DFT results

Calculations on Ti3ZnN (Pm-3m) with DFT-LDA yield a density of states within about 0.4 eV of the Fermi energy of 0.725 states/eV per atom.
Calculations on Sr3Cu2AgZn3 (P-62c) with r2SCAN meta-GGA yield a volume of 23.2 Å³/atom.
With optB88-vdW, we obtain for the (110) facet of tetragonal CrIr5 (P4/mmm) (3.8 Å thick layer) a density of states within about 0.2 eV of the Fermi energy of 1.881 states/eV per atom.
With HSE06 hybrid DFT, we obtain for triclinic HKTe (P1) (remark: doubtful) a calculated width of the largest electronic gap close to E_F of 1.039 eV and a calculated E_gap (HOMO-LUMO) of 1.039 eV.
With r²SCAN+SOC, we obtain for the (001) facet of orthorhombic Mo8TaTi3 (Immm) (9.5 Å thick layer) a work function of 4.09 eV.
With DFT (PBEsol), we obtain for the neutral C vacancy (site 1 of 2) in hexagonal C3GaZr4 (P6_3/mmc) (48-site supercell) a density of states within about 0.4 eV of the Fermi energy of 0.298 states/eV per atom.
Calculations on the (101) facet of tetragonal CuInSn (P4_2/mmc) (7.3 Å thick layer) with DFT (PBEsol) yield a density of states within about 0.2 eV of the Fermi energy of 0.385 states/eV per atom.
Calculations on the neutral Co vacancy in cubic CoF6Hf (Fm-3m) (32-site supercell) with r2SCAN meta-GGA yield a spin polarisation near the Fermi level of -69.94 %, a cell spin magnetic moment of 11 μB and a maximum local spin moment of 3.089 μB.
Calculations on the (001) facet of cubic thallium(I) astatide (Fm-3m) (7.0 Å thick layer) with DFT-LDA (remark: doubtful: it includes the strain energy of another functional's geometry) yield a surface energy of 0.12 J m-2.
Calculations on tetragonal AlS2Sn (I4/mcm) with DFT (PBEsol) yield a volume of 23.0 Å³/atom.
Calculations on a N-for-O substitution (6-fold site) in cubic Ca6O8Pt (Fm-3m) (1 in every 32 substituted) with HSE06 hybrid DFT (remark: doubtful) yield a calculated width of the largest electronic gap close to E_F of 1.739 eV and a calculated E_gap (HOMO-LUMO) of 1.739 eV.
With MACE-MPA-0 (machine-learned potential), we obtain for a neutral Cd vacancy (site 2 of 3) in Cd3Hg3SeTe5 (P3m1) (36-atom cell, from the pure elements) a defect formation energy of 1.86 eV.
Calculations on tetragonal Ge2Si2TaW (P4/mmm) with DFT (PBEsol) yield a ΔH_f of -0.31 eV atom⁻¹.
With DFT (PBEsol), we obtain for a Hg-for-Zn substitution in trigonal AgBa3Sr3Zn2 (P31m) (1 in every 6 substituted) a substitutional energy of -0.96 eV.
With DFT (PBEsol), we obtain for Hf substituting for V in VZn7 (Fm-3m) (1 in 4) a substitutional energy of -0.10 eV.
With r2SCAN meta-GGA, we obtain for the (110) surface of BaCa3Se4 (P4/mmm) (15.3 Å film) an electron affinity (EA) of 2.14 eV.
Calculations on a 2D slab of trigonal Ge2Sb2Se5 (P-3m1) (1 ML) with HSE06@PBE yield an electron affinity (EA) of 4.51 eV.
Calculations on V substituting for Mg in karrooite (MgTi2O5) (Cmcm) (1 in 6) with r2SCAN meta-GGA yield a substitutional energy of 1.40 eV.
With r2SCAN meta-GGA, we obtain for orthorhombic Ag2Te3 (Immm) a ΔH_f of 0.03 eV atom⁻¹.
With HSE06 hybrid DFT, we obtain for orthorhombic ordered RbLiZn0.5Cd0.5Se2 (C222) a calculated band gap of 2.68 eV.
Calculations on the (110) facet of cubic InNiPdY (F-43m) (4.6 Å thick layer) with PBEsol+DMFT yield a largest screened d-shell local moment in the paramagnetic phase of 0.051 μB, a max. instantaneous d moment of 0.976 μB and a quasiparticle mass enhancement of 1.115.
With DFT (PBEsol), we obtain for hexagonal Cu3Ta3Ti (P-6m2) a calculated band gap of 0.00 eV.
With PET-OMat-S (machine-learned potential), we obtain for the (11-20) facet of rhombohedral MoTa7 (R-3m) (4.6 Å thick layer) a surface energy of 2.31 J m-2.
Calculations on α-quartz GeO2 (P3221) with MVS yield a calculated band gap of 4.70 eV. In the lab, it shows a band gap of 6.6 eV (hexagonal, quartz type).
Calculations on tetragonal zinc aluminum selenide (I4_1/amd) with HSE06 hybrid DFT yield a calculated width of the largest electronic gap close to E_F of 2.519 eV and a calculated E_gap (HOMO-LUMO) of 2.519 eV. Experimentally, ZnAl2Se4 (I-4) has a band gap of 3.52 eV (13 K, optical energy gap).
Calculations on tetragonal C3Cu2K2Si (I4mm) with v2-sregTM yield a hole eff. mass (directional harmonic avg.) of 1.062 mₑ.
With PBEsol+DMFT, we obtain for Sn substituting for Bi in NiBiF5 (C2/c) (1 in 4) (remark: not the ground state) a largest screened d-shell local moment in the paramagnetic phase of 1.926 μB and a max. instantaneous d moment of 1.946 μB.
With HSE06 hybrid DFT, we obtain for a (110) film of HfO2 (about 11 Å thick, with S for the outermost O) a valence band maximum below the vacuum level of 4.08 eV.
Calculations on stannite-type copper zinc tin sulfide with B3PW91 yield a calculated width of the largest electronic gap close to E_F of 1.473 eV and a calculated E_gap (HOMO-LUMO) of 1.473 eV.
Calculations on AuGaS2 (R-3m) with optPBE-vdW yield an electron effective mass of 0.26 mₑ.
With PET-OMat-S (machine-learned potential), we obtain for hexagonal Co3Ge2Ru3Si (P-62m) an elastic stiffness c44 of 75.80 GPa, a maximum zone-centre phonon frequency ω_max of the modelled cell of 376.2 cm-1, a ν_H of 0.398, a longitudinal acoustic velocity (polycrystalline average) of 5.215 km/s, a v_t (polycrystal) of 2.147 km/s and a Debye temperature from elastic wave velocities of 307.4 K.
With PET-OMat-S (machine-learned potential), we obtain for Rh substituting for Ge (site 1 of 2) in Pt2Ge (P31m) (1 in 9) a substitutional energy of 1.93 eV.